Simulation summary

SevenNet-0 (machine-learned potential) gives KCsNO8Cl [I-4m2] a volume of 17.0 Å³/atom.
PBE predicts that TiSi2O6 [C222] has a longest distance from Si to its first shell of neighbours of 1.634 Å.
PET-OMat-S (machine-learned potential) predicts that chalcopyrite CuInSe2 [I-42d] (+0.8% uniaxial strain along [110]) has a volume of 25.4 Å³/atom. As measured, unstrained CuInSe2 (I-42d) has a volume of 24.30 Å³/atom (293 K, diffraction).
GFN1-xTB (tight binding) gives Ge3Si [P-6m2] (+2% [0001] uniaxial strain, lateral dimensions fixed) (remark: doubtful: the gap is so narrow that the bands may be crossed or inverted) a calculated band gap of 0.05 eV.
LDA predicts that titanium dioxide [Fm-3m] (lattice fixed to that of HfO2) has a calculated band gap of 0.90 eV. Experiment gives TiO2 (TiO2(B)) a band gap of 3.0 eV (n-type).
PBEsol gives AlInGa2As4 [P3m1] a formation energy of -0.28 eV/atom.
PBE gives Al5Ga4Co3Er2 [Cmcm] a volume of 15.6 Å³/atom.
mBJ gives Mg6N2PSb [P4/mmm] a calculated smallest direct gap of 1.903 eV.
PBE predicts that PbTiSr2O6 [Fm-3m] has a volume of 13.9 Å³/atom.
PBE predicts that Hg3S2Se [P3m1] (P = 4 GPa) has a change in volume of -6.856 %.
LDA predicts that NaGa4 [I4/mmm] (+1% uniaxial strain along [001]) has a volume of 18.8 Å³/atom. In the lab, unstrained NaGa4 (I4/mmm) shows a volume of 19.96 Å³/atom (diffraction).
LDA gives NbHfPb2O6 [P4/mmm] a lattice constant a of 4.040 Å, a lattice constant c of 8.079 Å, a density of 9.846 g/cm³ and a mean distance to the nearest neighbour of 2.172 Å.
PBE gives cubic LAO [Pm-3m] (lattice fixed to that of YAlO3) a Poisson's ratio (Hill average) of 0.244, a longitudinal speed of sound in a polycrystal of 8.355 km/s, a transverse speed of sound in a polycrystal of 4.859 km/s and an elastic Debye temperature of 739.1 K.
PBE predicts that CoHfSi4 [Amm2] has a density of states within about 0.2 eV of the Fermi level of 0.527 states/eV per atom.
r2SCAN gives Zn3Ni3Ge2 [Pm] (remark: doubtful: it includes the strain energy of another functional's geometry) a formation energy of -0.09 eV/atom.
GW (G0W0@LDA) gives rutile hafnia a calculated band gap of 5.86 eV. In the lab, HfO2 (monoclinic, P21/c) shows a band gap of 5.7 eV.
r2SCAN predicts that SrBa2Si6N2O12 [P3] (P = 12 GPa) has an electron effective mass of 0.59 m_e.
vdW-DF-cx predicts that ZnCu3O4 [Pmm2] has a volume of 10.7 Å³/atom.
GW (G0W0@LDA) predicts that rocksalt barium sulfide has a calculated smallest direct gap of 3.776 eV. Experiment gives BaS (Fm-3m) a smallest direct gap of 3.94 eV (NaCl structure, 2 K, at X).
MACE-MPA-0+D3(BJ) (machine-learned potential) gives SnZnSc2O6 [P-6m2] a formation energy of -2.55 eV/atom.
PBE gives Ga2Au2S3Se [Pm] a density of states within about 0.2 eV of the Fermi level of 0.261 states/eV per atom.
LAK predicts that a freestanding sheet of gallium nitride has an electron affinity of 2.98 eV.
optB86b-vdW gives chromium nitride [I4/mmm] a calculated band gap of 0.00 eV.
PBEsol gives ScIn3B2N6 [Cm] a mean distance from the B site to its 4 nearest neighbours of 1.720 Å.
PBEsol predicts that GaB3SbP3 [R3m] has a volume of 15.0 Å³/atom.
r2SCAN predicts that tetragonal CsO2 [I4/mmm] (at 6 GPa) (remark: doubtful: two programs disagree under PBEsol) has a shortest distance from O to its first shell of neighbours of 1.335 Å and a longest distance from O to its first shell of neighbours of 1.335 Å.
PBE+D3(BJ) predicts that WSSe [P-3m1] ([11-20] axis strained uniaxially by -0.75%) has a static dielectric constant of 12.5.
PET-MAD-S 1.6 (machine-learned potential) gives Cr2AgK3O8 [P-3m1] a volume of 15.8 Å³/atom.
PET-MAD-S 1.6 (machine-learned potential) gives Ga2AsN3 [R3] a lowest optical phonon at the zone centre (negative if imaginary) of -315.6 cm⁻¹.
r2SCAN predicts that ZrLi4CO6 [C2] (P = 16 GPa) has a volume of 9.0 Å³/atom.
PBE predicts that Ga12Mn4Sr [Im-3m] has a formation energy of 0.02 eV/atom.
PBE+D3(BJ) gives In4Se3S [P3m1] (remark: without LO-TO splitting) a highest zone-center phonon of 260 cm-1.